Simulation summary

Within HSE12s, monoclinic Al₂PSb [Cm] is found to have a calculated largest energy gap near the Fermi level of 1.335 eV and a calculated energy of the lowest unoccupied state relative to the highest occupied state of 1.335 eV.

A Laᵢ⁰ center in rhombohedral La₃SeO₃ [R3̄] (supercell size: 28 atoms) was studied in HSE06 hybrid DFT, where its calculated largest energy gap near the Fermi level equals 2.102 eV, its calculated energy of the lowest unoccupied state relative to the highest occupied state equals 0.000 eV, its net spin magnetic moment per cell equals 1 μB and its maximum atom-resolved spin moment equals 0.126 μB.

Within MS2, a Cr_Si center in trigonal dimagnesium silicate [P3̄m1] (site fraction 1/6) is found to have a calculated largest energy gap near the Fermi level of 2.355 eV and a calculated energy of the lowest unoccupied state relative to the highest occupied state of 2.355 eV. As measured, undoped Mg2SiO4 (forsterite, Pnma) has an optical gap of 7.5 eV (single crystal, onset of absorption, possibly excitonic, band gap may be higher, optical transmission).

Within PBEsol+SOC, ε-indium(II) selenide is found to have a calculated largest energy gap near the Fermi level of 0.268 eV and a calculated energy of the lowest unoccupied state relative to the highest occupied state of 0.268 eV. When it is measured, the band gap is 1.31 eV (4 K, near-band-edge photoluminescence peak).

orthorhombic In₃GaAl₃P₇ [Imm2] was studied in rev-vdW-DF2, where its calculated largest energy gap near the Fermi level equals 1.296 eV and its calculated energy of the lowest unoccupied state relative to the highest occupied state equals 1.296 eV.

Within DD-r2SCANH, S substituting for O in Ba2ZrSnO6 [I4/mmm] (1 in 18) is found to have a calculated largest energy gap near the Fermi level of 5.667 eV and a calculated energy of the lowest unoccupied state relative to the highest occupied state of 5.667 eV. Experiment gives undoped BaZr0.5Sn0.5O3 (alloy, Pm-3m) a band gap of 4.2 eV (UV-vis diffuse reflectance at room temperature).

A V_S⁰ center (site 1 of 5) in trigonal MgZn₅S₅Se [P3m1] (supercell size: 36 atoms) was studied in MN15, where its calculated largest energy gap near the Fermi level equals 4.047 eV and its calculated energy of the lowest unoccupied state relative to the highest occupied state equals 4.047 eV.

Within DFT-LDA, a Sᵢ⁰ center in trigonal Hf₃S₄Se₂ [P31m] (supercell size: 27 atoms) is found to have a calculated largest energy gap near the Fermi level of 0.824 eV and a calculated energy of the lowest unoccupied state relative to the highest occupied state of 0.824 eV.

anti-bixbyite trizinc dinitride was studied in r2SCAN50, where its calculated largest energy gap near the Fermi level equals 3.793 eV and its calculated energy of the lowest unoccupied state relative to the highest occupied state equals 3.793 eV. When Zn3N2 (Ia-3) is measured, the optical gap is 1.25 eV (film, optical transmission).

A Pb_Br⁰ center (site 2 of 3) in rhombohedral Pb₂SnBr₆ [R3̄m] (supercell size: 36 atoms) was studied in DD-RSH-CAM (remark: doubtful), where its calculated largest energy gap near the Fermi level equals 1.500 eV.

Within HSE06 hybrid DFT, a Si_In center in tetragonal LiCd₂InTe₄ [I4̄2m] (site fraction 1/4) is found to have a calculated largest energy gap near the Fermi level of 1.291 eV and a calculated energy of the lowest unoccupied state relative to the highest occupied state of 0.000 eV.

Within DFT (PBEsol), a Krᵢ⁰ center in orthorhombic BeZnTe₂ [Pmc2₁] (supercell size: 32 atoms) is found to have a calculated largest energy gap near the Fermi level of 1.392 eV and a calculated energy of the lowest unoccupied state relative to the highest occupied state of 1.392 eV.

Within DFT (PBEsol), Sn substituting for Ge in Cu2GeS3 [Cmc21] (1 in 6) is found to have a calculated largest energy gap near the Fermi level of 0.233 eV and a calculated energy of the lowest unoccupied state relative to the highest occupied state of 0.233 eV. Experimentally, undoped Cu2GeS3 (Cc) has a band gap of 1.65 eV (powder, 295 K, quantum-efficiency edge).

Within HSE06 hybrid DFT, a Zn_Cu center in monoclinic HCuOF [P2₁/c] (site fraction 1/8) is found to have a calculated largest energy gap near the Fermi level of 4.142 eV, a calculated energy of the lowest unoccupied state relative to the highest occupied state of 4.142 eV, a net spin magnetic moment per cell of 1 μB and a maximum atom-resolved spin moment of 0.800 μB.

trigonal GaAl₂As₃ [P3m1] was studied in HSE06 hybrid DFT, where its calculated largest energy gap near the Fermi level equals 2.034 eV and its calculated energy of the lowest unoccupied state relative to the highest occupied state equals 2.034 eV.

Within rVV10, a P_S center (site 1 of 7) in trigonal Hf₂Zr₂S₇Se [P3m1] (site fraction 1/28) (remark: doubtful) is found to have a calculated largest energy gap near the Fermi level of 0.385 eV.